MgNi2Sb (space group #194)
functional: DFT-r2SCAN
crystallographic density Dx: 7.13 g/cm^3
decomposition energy ΔEd (compound minus competing phases): 79 meV atom⁻¹
cohesive energy of the solid: 3.64 eV per atom
density of states at the Fermi level: 0.38 per eV per atom

EuGd2BeO5 (space group #62)
functional: DFT-r2SCAN
average surface energy of the equilibrium crystal shape: 1.01 J/m2
dominant facet family's share of the equilibrium crystal shape (ECS) area: 35 %
flatness of the equilibrium crystal shape: 1.25
elongation of the Wulff shape: 1.043
ECS sphericity: 0.94
E_form (5 nm NP): -3.220 eV per atom

Ge3TeSe2 (space group Cmc21)
functional: r2SCAN+rVV10
crystallographic density Dx: 5.47 g/cm^3
decomposition energy ΔEd (compound minus competing phases): 7 meV atom⁻¹
cohesive energy of the solid: 3.53 eV per atom

CuP2 (space group #14)
functional: DD-r2SCANH with spin-orbit coupling
calculated Eg: 1.35 eV
experiment: band gap = 1.51 eV (optical absorption edge at room temperature)

ZnCrP2O7 (space group #2)
functional: r2SCAN+U
E_f: -2.31 eV per atom

inverse trirutile Cr2WO6 (space group #136), gap: own, wavelength: 589, thickness: 500
functional: r2SCAN+U with independent particles and r2SCAN+U's gap
polarization anisotropy of the absorption onset: 0.11 eV
absorption coefficient at 589 nm: 0.44 per μm
maximum theoretical power conversion efficiency (PCE) of a solar absorber layer 500 nm thick: 13.2 %
high-frequency dielectric constant ε∞ in the independent-particle approximation: 6.54

triclinic BiNbO4
functional: DFT-HSE06
calculated Eg: 3.76 eV
experiment: optical gap = 3.36 eV (at an unstated temperature, by diffuse reflectance, on a polycrystal)

YMoO3 (space group #62), (121) surface
functional: r2SCAN+U+rVV10
VBM depth below vacuum: 4.40 eV